Computed values

Compound  Space group  Case  Method  Remark  Cell volume per atom [Å3/atom]  experiment
C12H11Cl3CoN6  P-1  at 3 GPa  r2SCAN+rVV10  -  10  C12H11Cl3CoN6 (P-1) at ambient pressure: volume = 11.87 Å³/atom (100 K, diffraction)
AgAu3Pd20  I4/mmm  -  EAM (force field)  -  15  -
Cr2Se2ClI  Pmm2  +1% biaxial strain in the (001) plane  rev-vdW-DF2  -  24  -
GeInSb  Cm  -  PET-MAD-S 1.6 (machine-learned potential)  -  25  -
CSi  P-3m1  -  r2SCAN-L  -  11  CSi (R3m): volume = 10.33 Å³/atom (diffraction)
BaCd2Cs2S4  C2/m  -  r²SCAN  -  33  -
FePt6Pd  Pmm2  -  EAM (force field)  -  15  -
AgF6Tc  R-3  -  GGA-PBEsol  doubtful: two programs disagree under PBEsol  15  -
Zr2O  P-3m1  -  WC  -  16  -
Cu2GePY  I4mm  -  MS-B86bl  -  16  -
titanite-type CaGe2O5  C2/c  at 16 GPa  r²SCAN  -  10  CaGe2O5 (P1) at ambient pressure: volume = 11.28 Å³/atom (diffraction)
Si7Ge2Sn5  R3m  -0.8% biaxial strain in the (10-10) plane  r²SCAN  -  25  -
As4Ga3In3P2  P3m1  -  GGA-PBEsol  -  24  -
CrCs2F6K  Fm-3m  -  GGA-PBEsol  -  18  volume = 18.25 Å³/atom (diffraction)
Ce2FeMgO6  C2/m  at 6 GPa  GGA-PBEsol  -  11  -
SiO2  I41/amd  -  MACE-MPA-0 (machine-learned potential)  -  9  SiO2 (P3221): volume = 12.58 Å³/atom (298 K, diffraction)